Computed values

formula  space group  system  method  remark  result  experiment
ordered In₀.₃₇₅Ga₀.₆₂₅As  Pm  -  MS0  -  calculated largest energy gap near the Fermi level 0.200 eV; calculated E_LUMO − E_HOMO 0.200 eV  -
LuScHfO₅  Cmc2₁  vanadium atom occupying a Hf lattice site, 1-in-4 replacement  r²SCAN+rVV10  doubtful  calculated largest energy gap near the Fermi level 1.675 eV  -
CaSi2O5  P-1  B substituting for Si (site 2 of 5), 1 in 8  HISS  doubtful  calculated largest energy gap near the Fermi level 4.192 eV  -
ordered ZnS₀.₁₂₅Se₀.₁₂₅Te₀.₇₅  Pmm2  neutral vacancy on the Te sublattice (V_Te) (site 1 of 3), 32-atom supercell  HSE06 hybrid DFT  -  calculated largest energy gap near the Fermi level 2.007 eV; calculated E_LUMO − E_HOMO 2.007 eV  -
CaAg2SnS4  I-42m  -  HISS  -  calculated largest energy gap near the Fermi level 2.681 eV; calculated E_LUMO − E_HOMO 2.681 eV  -
AlSb  F-43m  -  mBEEF  -  calculated largest energy gap near the Fermi level 1.704 eV; calculated E_LUMO − E_HOMO 1.704 eV  band gap = 1.65 eV (indirect)
Sr2LaNbN4  Pmn21  neutral N vacancy (site 2 of 3), 32-atom cell  HSE06 hybrid DFT  -  calculated largest energy gap near the Fermi level 0.960 eV; calculated E_LUMO − E_HOMO 0.371 eV; total magnetic moment per cell 1 μB; largest atomic spin magnetic moment 0.074 μB  -
PbSnS2  C2/m  neutral Sn vacancy (site 3 of 3), 48-atom cell  HSE06 hybrid DFT  doubtful: the cells may differ in a second way, such as a distortion that only some of them made, so their differences needn't come from the stated change  calculated largest energy gap near the Fermi level 0.239 eV; calculated E_LUMO − E_HOMO 0.022 eV  undoped PbSnS2 (Pnma): optical gap = 1.05 eV
Tl₂PbHfS₄  C2/c  neutral antisite Hf on the Pb sublattice (Hf_Pb), 32-atom supercell  r2SCAN meta-GGA  doubtful: the moment doesn't fit the electron count, so bands are partly filled on this k-mesh  calculated largest energy gap near the Fermi level 1.024 eV; calculated E_LUMO − E_HOMO 0.000 eV  -
ThOHCl  R-3m  neutral vacancy on the Cl sublattice (V_Cl), 32-atom supercell  HSE06+D3(BJ)  -  calculated largest energy gap near the Fermi level 3.783 eV; calculated E_LUMO − E_HOMO 1.076 eV; total magnetic moment per cell 1 μB; largest atomic spin magnetic moment 0.046 μB  -
Ag3TeSe3Br  R3m  S substituting for Se, 1 in 12  HSEsol  -  calculated largest energy gap near the Fermi level 1.742 eV; calculated E_LUMO − E_HOMO 1.742 eV  -
InAl₅As₅Sb  Pm  -  DD-r²SCANH  -  calculated largest energy gap near the Fermi level 1.617 eV; calculated E_LUMO − E_HOMO 1.617 eV  -
ZrO2  Pca21  Sn substituting for Zr, 1 in 8  DFT (PBEsol)  -  calculated largest energy gap near the Fermi level 3.602 eV; calculated E_LUMO − E_HOMO 3.602 eV  undoped ZrO2 (phase not stated): band gap = 5.6 eV (nominal reported gap)
nickel tantalate  P4₂/mnm  Cr atom occupying a Ni lattice site (Cr_Ni), 1-in-4 replacement  DFT (PBEsol)  -  calculated largest energy gap near the Fermi level 0.685 eV; calculated E_LUMO − E_HOMO 0.000 eV  -
MgZn₆O₇  Cm  neutral vacancy on the O sublattice (V_O) (site 2 of 7), 28-atom supercell  HSE06 hybrid DFT  -  calculated largest energy gap near the Fermi level 2.585 eV; calculated E_LUMO − E_HOMO 2.585 eV  -
rock-salt aluminum nitride  -  -  HSE06 hybrid DFT  -  calculated largest energy gap near the Fermi level 6.080 eV; calculated E_LUMO − E_HOMO 6.080 eV  AlN (phase not stated): band gap = 6.2 eV (extrapolated to 0 K, Varshni fit)
PbFCl-type calcium hydride chloride  -  Lu atom occupying a Ca lattice site (Lu_Ca), 1-in-8 replacement  HISS  -  calculated largest energy gap near the Fermi level 4.556 eV; calculated E_LUMO − E_HOMO 0.812 eV; total magnetic moment per cell 1 μB; largest atomic spin magnetic moment 0.177 μB  -
CsRb₂Ag₃Bi₂  R-3m  Hg atom occupying an Ag lattice site (Hg_Ag), 1-in-12 replacement  HSE06 hybrid DFT  doubtful: differences from other cells or methods may come from unequal k-meshes, smearings or other settings  calculated largest energy gap near the Fermi level 1.360 eV  -
Ca2SnO4  Pbam  C substituting for O (5-fold site), 1 in 32  r2SCAN meta-GGA  -  calculated largest energy gap near the Fermi level 1.662 eV; calculated E_LUMO − E_HOMO 1.662 eV  undoped Ca2SnO4 (Pbam): band gap = 5.05 eV
Nb₂Tl₅S₄Br₉  Immm  I atom occupying a Br lattice site (I_Br) (site 1 of 3), x_I = 11.1%  DD-RSH-CAM+SOC  doubtful: the k-mesh, or the interpolation on it, may be too coarse  calculated largest energy gap near the Fermi level 3.298 eV; calculated E_LUMO − E_HOMO 3.298 eV  -
MgZn₂SSe₂  I-4m2  neutral vacancy on the Se sublattice (V_Se), 54-atom supercell  PBEsol+D3(BJ)  -  calculated largest energy gap near the Fermi level 1.316 eV; calculated E_LUMO − E_HOMO 1.316 eV  -
ordered Cd₀.₈Zn₀.₂Se₀.₂Te₀.₈  I-4m2  In atom occupying a Cd lattice site (In_Cd) (next to 4 Te), 1-in-20 replacement  vdW-DF3-opt2  -  calculated largest energy gap near the Fermi level 0.352 eV; calculated E_LUMO − E_HOMO 0.000 eV  -
IrPTe  P2₁/c  -  HSE06 hybrid DFT  -  calculated largest energy gap near the Fermi level 1.324 eV; calculated E_LUMO − E_HOMO 1.324 eV  -
CaMnCl4  -  Cr substituting for Mn in a sheet, 1 in 6  HISS  -  calculated largest energy gap near the Fermi level 4.867 eV; calculated E_LUMO − E_HOMO 4.867 eV; total magnetic moment per cell 29 μB; largest atomic spin magnetic moment 4.669 μB  -
Sn₂PtSe₆  P-31m  -  HSE06 hybrid DFT  -  calculated largest energy gap near the Fermi level 1.503 eV; calculated E_LUMO − E_HOMO 1.503 eV  -
CsNiC3N3S3  P21/c  neutral N vacancy (site 2 of 3), 44-atom cell  BEEF-vdW  doubtful  calculated largest energy gap near the Fermi level 0.272 eV  -
silicon carbide  Amm2  neutral antisite Si on the C sublattice (Si_C) (next to 1 C), 48-atom supercell  DD-r²SCANH  -  calculated largest energy gap near the Fermi level 1.153 eV; calculated E_LUMO − E_HOMO 1.153 eV  undoped SiC (3C): band gap = 2.3 eV (indirect; same value listed for 0 K and room temperature)
CsLi₂BaBr₅  P4/mmm  -  r²SCANh  -  calculated largest energy gap near the Fermi level 5.460 eV; calculated E_LUMO − E_HOMO 5.460 eV  -
ordered MoS₁.₂₅Se₀.₇₅  P3m1  -  HSE06+D3(BJ)  -  calculated largest energy gap near the Fermi level 0.372 eV; calculated E_LUMO − E_HOMO 0.372 eV  -
Sc3InGaN5  Imm2  Cd substituting for In, 1 in 5  HSE06 hybrid DFT  -  calculated largest energy gap near the Fermi level 2.108 eV; calculated E_LUMO − E_HOMO 0.000 eV  -
ordered Ga₀.₂₅Al₀.₇₅Sb  I-42m  -  HSE06 hybrid DFT  -  calculated largest energy gap near the Fermi level 1.434 eV; calculated E_LUMO − E_HOMO 1.434 eV  -
C-type lutetium pyrosilicate  -  Sn atom occupying a Si lattice site (Sn_Si), 1-in-6 replacement  r²SCAN+SOC  -  calculated largest energy gap near the Fermi level 4.721 eV; calculated E_LUMO − E_HOMO 4.721 eV  undoped Lu2Si2O7 (C2/m): optical gap = 7.15 eV (10 K, exciton peak in synchrotron VUV luminescence excitation)